{"compound": "CdAlB4", "space_group": "P6/mmm", "method": "DFT-PBEsol", "volume [Å³/atom]": 9.6}
{"compound": "HfTaGa", "space_group": "No. 46", "method": "r2SCAN-L", "volume [Å³/atom]": 18.0}
{"compound": "GaVO4", "space_group": "No. 216", "method": "PET-OMat-S+D3(BJ) (machine-learned potential)", "volume [Å³/atom]": 23.1}
{"compound": "Cu4InAu3Sn4", "space_group": "No. 121", "method": "DFT-r2SCAN", "volume [Å³/atom]": 19.5}
{"compound": "YPd", "space_group": "Cmcm", "method": "DFT-HSE06", "volume [Å³/atom]": 22.5}
{"compound": "InGaNAs", "space_group": "No. 160", "method": "DFT-PBEsol", "volume [Å³/atom]": 18.9}
{"compound": "Rb2HgGeSe4", "space_group": "I-4", "method": "DFT (LDA)", "volume [Å³/atom]": 30.0}
{"compound": "HfMoGe4", "space_group": "No. 12", "method": "DFT-PBEsol", "volume [Å³/atom]": 16.1}
{"compound": "AlPdNiIn", "space_group": "No. 216", "method": "BLYP", "volume [Å³/atom]": 16.1}
{"compound": "half-Heusler ZrPdSn", "method": "DFT-HSE06", "volume [Å³/atom]": 21.2, "experiment": "volume = 21.05 Å³/atom (diffraction)"}
{"compound": "CdZn3S3Se", "space_group": "No. 160", "method": "DFT-r2SCAN", "volume [Å³/atom]": 21.7}
{"compound": "rock-salt SnSe", "space_group": "Fm-3m", "method": "PET-OMAD-S (machine-learned potential)", "volume [Å³/atom]": 26.3, "experiment": "volume = 27.27 Å³/atom (diffraction)"}
{"compound": "YbAgSb", "space_group": "No. 216", "method": "DFT-PBEsol", "volume [Å³/atom]": 24.8, "experiment": "YbAgSb (Pnma): volume = 24.57 Å³/atom (diffraction)"}
{"compound": "CsRbSn2O3", "space_group": "No. 166", "method": "DFT-PBEsol", "volume [Å³/atom]": 24.5}
{"compound": "Y4SbS3", "space_group": "No. 139", "method": "PET-MAD-S 1.6 (machine-learned potential)", "volume [Å³/atom]": 23.4}
{"compound": "Zr2Co2Ag", "space_group": "No. 71", "method": "PET-OMat-S (machine-learned potential)", "volume [Å³/atom]": 16.6}